Computed values

Task: estimate the GFN1-xTB (tight binding) result for cubic Pt$_{7}$Cu (Fm$\bar{3}$m, #225).
Answer: volume 16.8 Å³ per atom
Experimentally, it has a volume of 14.77 Å³/atom (diffraction).

Task: estimate the PET-MAD-S 1.6 (machine-learned potential) result for cubic Ta$_{3}$SiGe$_{4}$ (P$\bar{4}$3m, #215).
Answer: volume 24.0 Å³ per atom

Task: estimate the DFT-PBEsol result for cubic AgInCr$_{4}$Se$_{8}$ (F$\bar{4}$3m, #216) (ε$_{biax}$ = -2.25% in the (111) plane).
Answer: volume 21.0 Å³ per atom

Task: estimate the DFT-PBE result for RbSrLaWO6 (F-43m).
Answer: volume 16.1 Å³ per atom